{"compound": "Cd2HgS3", "space_group": "P63mc", "system": "Sb dopant on a Cd site (site 2 of 2), 1 in 12", "method": "HLE17", "remark": "doubtful", "computed largest gap near EF [eV]": 1.296}
{"compound": "ordered Cd0.5Hg0.25Zn0.25S", "space_group": "P-4m2", "system": "Te dopant on a S site (next to 2 Cd and 2 Hg), 1 in 16", "method": "RS-DDH", "computed largest gap near EF [eV]": 1.290, "computed occupied-unoccupied gap [eV]": 1.290}
{"compound": "ordered In0.25Ga0.75P0.5As0.5", "space_group": "Pmm2", "system": "neutral H interstitial, 32-atom cell", "method": "PBEsol+D3", "computed largest gap near EF [eV]": 0.552, "computed occupied-unoccupied gap [eV]": 0.000}
{"compound": "wurtzite ZnTe", "space_group": "P63mc", "system": "Si dopant on a Te site, 1 in 18", "method": "HSE06", "computed largest gap near EF [eV]": 1.996, "computed occupied-unoccupied gap [eV]": 0.000, "experimental value": "ZnTe (P63mc): band gap 2.3 eV (nanostructure, micro-photoluminescence of single nanowires at room temperature)"}
{"compound": "ordered Mg1.5Zn0.5SnO4", "space_group": "Imm2", "method": "DD-r2SCANH+SOC", "computed largest gap near EF [eV]": 5.764, "computed occupied-unoccupied gap [eV]": 5.764}
{"compound": "SrLa2O4", "space_group": "Fd-3m", "system": "Se dopant on an O site, 1 in 16", "method": "HSE06", "computed largest gap near EF [eV]": 4.230, "computed occupied-unoccupied gap [eV]": 4.230}
{"compound": "Cd3ZnS3Te", "space_group": "R3m", "system": "Se substituting for Te, 1 in 4", "method": "OFR2", "computed largest gap near EF [eV]": 0.941, "computed occupied-unoccupied gap [eV]": 0.941}
{"compound": "BeCu2I4", "space_group": "I-42m", "system": "neutral Be interstitial, 35-atom cell", "method": "B3LYP", "computed largest gap near EF [eV]": 3.606, "computed occupied-unoccupied gap [eV]": 3.606}
{"compound": "ordered WSe1.5Te0.5", "space_group": "P2/m", "system": "I dopant on a Te site, 1 in 4", "method": "r2SCAN", "computed largest gap near EF [eV]": 0.681, "computed occupied-unoccupied gap [eV]": 0.000}
{"compound": "tugtupite (Na4BeAlSi4O12Cl)", "method": "SCAN0", "computed largest gap near EF [eV]": 7.468, "computed occupied-unoccupied gap [eV]": 7.468}
{"compound": "CdAl2SnO6", "space_group": "P-3m1", "system": "neutral O monovacancy (next to 1 Al), 30-atom cell", "method": "PBEsol+D3(BJ)", "computed largest gap near EF [eV]": 0.498, "computed occupied-unoccupied gap [eV]": 0.498}
{"compound": "Sn2HfSiO6", "space_group": "R3", "method": "DD-r2SCANH", "computed largest gap near EF [eV]": 3.690, "computed occupied-unoccupied gap [eV]": 3.690}
{"compound": "In7GaP8", "space_group": "Fmm2", "system": "Cd substituting for In (site 1 of 3), 1 in 14", "method": "r2SCAN", "computed largest gap near EF [eV]": 1.133, "computed occupied-unoccupied gap [eV]": 0.000}
{"compound": "CaCu2O2", "space_group": "I41/amd", "method": "HSE06", "computed largest gap near EF [eV]": 2.877, "computed occupied-unoccupied gap [eV]": 2.877}
{"compound": "ordered In0.2Ga0.8As0.4Sb0.6", "space_group": "I-4m2", "method": "HSE06", "computed largest gap near EF [eV]": 0.405, "computed occupied-unoccupied gap [eV]": 0.405}
{"compound": "CdHg4As2I4", "space_group": "P21", "system": "neutral Hg antisite on the Cd site, 44-atom cell", "method": "HSE06", "computed largest gap near EF [eV]": 1.506, "computed occupied-unoccupied gap [eV]": 1.506}
{"compound": "LiNbO3-type ZnTiO3", "space_group": "R3c", "method": "HSE12s", "computed largest gap near EF [eV]": 4.859, "computed occupied-unoccupied gap [eV]": 4.859, "experimental value": "ZnTiO3 (R-3): band gap 3.1 eV"}
{"compound": "spinel ZnGa2O4", "space_group": "Fd-3m", "system": "Au substituting for Ga, 12.5% Au", "method": "HSE06", "remark": "doubtful", "computed largest gap near EF [eV]": 1.554}
{"compound": "8H-ZnS", "space_group": "P63mc", "method": "HSE06", "computed largest gap near EF [eV]": 3.402, "computed occupied-unoccupied gap [eV]": 3.402, "experimental value": "band gap 3.83 eV (8H)"}
{"compound": "rhombohedral LaGaO3", "system": "vanadium dopant on a La site, 1 in 6", "method": "PBE0", "remark": "doubtful", "computed largest gap near EF [eV]": 4.035, "experimental value": "undoped LaGaO3 (orthorhombic perovskite, Pnma): band gap 4.4 eV"}
{"compound": "Zn3Ga2Se6", "space_group": "R3", "system": "Li dopant on a Zn site, 1 in 9", "method": "r2SCAN+D3(BJ)-ATM", "computed largest gap near EF [eV]": 1.707, "computed occupied-unoccupied gap [eV]": 0.000}
{"compound": "Ga4Al2BP7", "space_group": "R3m", "method": "DD-r2SCANH", "computed largest gap near EF [eV]": 1.547, "computed occupied-unoccupied gap [eV]": 1.547}
{"compound": "ordered InGaS0.5Te2.5", "space_group": "Cm", "system": "neutral Te monovacancy (next to 2 In), 30-atom cell", "method": "HSE06", "computed largest gap near EF [eV]": 0.636, "computed occupied-unoccupied gap [eV]": 0.636}
{"compound": "Ba3HfTi2O9", "space_group": "P-3m1", "system": "neutral Ba vacancy (site 2 of 2), 30-atom cell", "method": "PBEsol", "computed largest gap near EF [eV]": 2.250, "computed occupied-unoccupied gap [eV]": 0.000}